First-principles data

When ordered W0.5Mo0.5Te2 (Pmmn) (-0.75% uniaxial strain parallel to [001]) is calculated with rVV10 (remark: without LO-TO splitting), the highest zone-center phonon frequency is 266 cm⁻¹. When a sheet of VCl3 is calculated with PBE (remark: not the ground state), the mean distance to the nearest neighbour is 2.390 Å, the height between the outermost atoms is 2.740 Å, the lattice constant a is 6.111 Å and the mean distance from the V site to its 6 nearest neighbours is 2.390 Å. We ran PET-OMAD-S (machine-learned potential) on PdGe (P2_13) and found that its volume is 15.3 Å³ per atom. In experiments on PdGe (Pnma), the volume is 15.75 Å³/atom (diffraction). When VNbS5 (Pmn2_1) is calculated with r2SCAN (remark: doubtful: it relaxed to a cell whose proportions differ from the given one's by over 8%), the formation energy is -0.74 eV per atom. We ran LAK on Ti2TaBa3O9 (P4/mmm) (remark: doubtful) and found that its density of states within about 0.4 eV of the Fermi level is 0.201 states/eV per atom. When Ce3ZrO8 (C2/m) (at 20 GPa) is calculated with LDA, the theoretical band gap is 2.17 eV. When a sheet of SnSSe is calculated with PBEsol, the mean electron effective mass is 0.33 electron masses. When alpha-ZrNCl (Pmmn) is calculated with PBE+D3(BJ) (remark: without LO-TO splitting), the highest zone-center phonon frequency is 646 cm⁻¹. Measurements on ZrNCl (R-3m) find a highest zone-centre phonon of 601 cm⁻¹ (Raman scattering). When AlAgCs2F6 (Fm-3m) is calculated with PBEsol (remark: doubtful), the hole mass (harmonic mean over directions) is 5.963 m_e. We ran PBEsol on NbP (I4_1md) (-0.8% (001) biaxial strain) (remark: without LO-TO splitting) and found that its highest zone-center phonon frequency is 392 cm⁻¹. When unstrained NbP (non-centrosymmetric body-centred tetragonal (NbAs type), I41md) is measured, the highest zone-centre phonon is 389.2 cm⁻¹ (single crystal, 300 K, polarized micro-Raman). When a sheet of BiSbTe3 is calculated with PBEsol (remark: doubtful), the electron affinity is 3.88 eV. When rocksaline MoMgN2 is calculated with PBEsol, the theoretical smallest direct gap is 1.914 eV.